Computed values

At the DFT (LDA) level, Li₂MnCl₄ (I4̄2m, #121) (ε_biax = +2.4% in the (001) plane, all other strains zero) shows a maximum site-projected spin moment of 4.167 μB, a magneto-crystalline anisotropy energy per atom (positive values indicate an easy axis) of -0.002 meV per atom, a magnetocrystalline anisotropy energy density (positive for an easy axis) of -0.017 MJ/m³, an orbital moment m_orb of the most strongly magnetic element of 0.006 μB, an elastic strain energy of 1.347 meV per atom and an avg. in-plane stress (+ = tension) of 0.703 GPa.
According to DFT-r2SCAN, perovskite SrFeO₃ (ferromagnetic alignment) has a maximum site-projected spin moment of 3.313 μB. In experiments on SrFeO3 (cubic perovskite, Pm-3m), the ordered moment is 2.7 μB (for Fe, spiral order, near-stoichiometric oxygen).
According to HSE06+D3(BJ), C₁₄H₂₀CuF₁₂N₂O₂ (P2/c, #13) has a maximum site-projected spin moment of 0.698 μB.
At the DFT-HSE06 level, NpNi2Ge2 (P4/mmm) shows a maximum site-projected spin moment of 3.239 μB.
At the DFT-HSE06 level, PbBi₃Fe₃TiO₁₂ (R3, #146) shows a maximum site-projected spin moment of 4.148 μB.
According to PBEsol+SOC, Na₃FeO₄ (I4/mmm, #139) (remark: not the ground state) has a maximum site-projected spin moment of 2.866 μB and a max. abs. orbital moment on a single atom of 0.003 μB.
At the PBEsol+SOC level, gamma-MnS (up-up-down-down spin configuration) shows a maximum site-projected spin moment of 4.211 μB, a max. abs. orbital moment on a single atom of 0.006 μB and a ΔE vs. the calculation with initially parallel spins of -126.3 meV per Mn atom. Measurements on MnS (wurtzite, P63mc) find an ordered moment of 5 μB (for Mn).
According to DFT-PBEsol, IrRuO₃ (Pm3̄m, #221) (remark: doubtful: two programs disagree under PBEsol) has a maximum site-projected spin moment of 1.651 μB.
According to DFT-r2SCAN, La₂CoO₄ (Cmce, #64) (alternating spin-up and spin-down (001) planes) has a maximum site-projected spin moment of 2.336 μB. In the lab, La2CoO4 (Cmce) shows an ordered moment of 2.9 μB (for Co).
According to rVV10, Mo₂Br₇Cl (Cm, #8) has a maximum site-projected spin moment of 0.726 μB.
According to DFT-r2SCAN, BaCu₃O₄ (Cmmm, #65) ([001] axis strained by +2.25%, remaining dimensions unchanged) (remark: doubtful) has a maximum site-projected spin moment of 0.000 μB and an elastic strain energy of 42.63 meV per atom.
According to DFT-HSE06, Mg₄Mn₃S₆Se (R3m, #160) has a maximum site-projected spin moment of 4.530 μB.
At the DFT-HSE06 level, rock-salt CoO (Fm-3m) (-0.8% biaxial strain in the (110) plane) (remark: not the ground state) shows a maximum site-projected spin moment of 2.723 μB. As measured, unstrained CoO (Fm-3m) has an ordered moment of 3.8 μB (for Co, bulk).
At the DFT-PBEsol level, NiS₂O₇ (P1̄, #2) shows a maximum site-projected spin moment of 1.637 μB.
According to DFT-HSE06, Li₃GdSb₂ (P3̄m1, #164) (using the Li₃AcSb₂ cell parameters) has a maximum site-projected spin moment of 6.907 μB.
At the DFT-HSE06 level, Ag2CoSnS4 (I-4) (-1% biaxial strain in the (001) plane) shows a maximum site-projected spin moment of 2.572 μB, an elastic strain energy of 0.791 meV per atom and an avg. in-plane stress (+ = tension) of -0.546 GPa.
At the OFR2 level, Fe-langasite Sr₃Fe₃Si₂NbO₁₄ (up-up-down spin configuration) (remark: doubtful: differences from other cells or methods may come from unequal k-meshes, smearings or other settings) shows a maximum site-projected spin moment of 3.903 μB. Measurements on Sr3Fe3Si2NbO14 (P321) find an ordered moment of 3.87 μB (for Fe, 1.8 K, neutron powder diffraction).
At the DFT (LDA) level, calcite-type FeBO₃ (+1% uniaxial deformation along [0001]) shows a maximum site-projected spin moment of 4.011 μB. As measured, unstrained FeBO3 (R-3c) has an ordered moment of 4.7 μB (for Fe, at 77 K).
At the PBEsol+SOC level, EuCuSF (P4/nmm, #129) (+1% uniaxial deformation along [001]) shows a maximum site-projected spin moment of 6.580 μB and a max. abs. orbital moment on a single atom of 0.112 μB.
According to DFT-PBEsol, Ba2UMnO6 (Fm-3m) has a maximum site-projected spin moment of 3.657 μB.
According to optPBE-vdW, BaFeSeO₆ (C2, #5) (up-up-down-down spin configuration) has a maximum site-projected spin moment of 1.614 μB and a ΔE vs. the FM-start solution of 12.92 meV per Fe atom.
At the TASK level, MnNiV₂O₇ (C2, #5) (remark: not the ground state) shows a maximum site-projected spin moment of 4.500 μB.
At the DFT-PBEsol level, Sc₄CoPt₃ (Pmm2, #25) (remark: doubtful) shows a maximum site-projected spin moment of 0.266 μB.
At the DFT (LDA) level, Na₂Fe₂OSe₂ (I4/mmm, #139) (+−+− spin arrangement) shows a maximum site-projected spin moment of 2.244 μB. Measurements on Na2Fe2OSe2 (I4/mmm) find an ordered moment of 3 μB (powder, for Fe, 57Fe Mössbauer hyperfine field extrapolated to 0 K).